Calculated properties

GGA-PBEsol gives LaAu2Si2 in P4/nmm a density ρ of 10.17 g cm⁻³, a mean nearest-neighbour distance of 2.656 Å, a cell parameter a of 4.391 Å, a lattice parameter c of 9.973 Å and a mean distance d_avg of the 18 nearest atoms from the La site of 3.378 Å. GLLB-SC gives C18H12Br4 in P-1 (+2.4% biaxial strain in the (001) plane) a calculated E_g (direct) of 2.428 eV. r²SCAN predicts that dizirconium silicide (Zr2Si) in Pnma has a cell volume per atom of 20 Å3/atom. As measured, Zr2Si (I4/mcm) has a volume of 19.39 Å³/atom (diffraction). GGA-PBEsol gives In8AlGaP6As4 in C2 a cell volume per atom of 25 Å3/atom. PET-OMat-S (machine-learned potential) predicts that Ta3HfO6 in R-3 has a K_0 of 137 GPa. PET-OMAD-S (machine-learned potential) gives B5AlN4P2 in R3 a K_0 of 167 GPa. GGA-PBEsol predicts that CdTiSO6 in P-31c (remark: without LO-TO splitting) has a maximum zone-center phonon frequency (no LO-TO splitting) of 815 cm⁻¹. r²SCAN predicts that α-diplatinum silicide ((100) in-plane biaxial strain of +3.6%, no out-of-plane cell relaxation) has a mean nearest-neighbour distance of 2.509 Å, a shortest bond length from Si to its first coordination sphere of 2.509 Å and a d_max from Si to its first coordination shell of 2.556 Å. r²SCAN gives ZnCoRhTa in I-4m2 a cell parameter a of 4.024 Å, a lattice parameter c of 6.735 Å, a density ρ of 12.43 g cm⁻³ and a mean nearest-neighbour distance of 2.623 Å. WC predicts that Al3CuAg4 in P2/m has a density of states within about 0.2 eV of the Fermi energy of 0.269 states/eV per atom. HSE06 predicts that Ru3Si in Fm-3m has a density of states within about 0.2 eV of the Fermi energy of 0.418 states/eV per atom, a spin polarisation near the Fermi level of 78.10 % and a largest local magnetic moment (spin contribution) of 2.176 μ_B. HSE06 gives W2CrMo in P4/mmm (remark: doubtful: it includes the strain energy of another functional's geometry) a formation energy per atom of 0.3 eV per atom.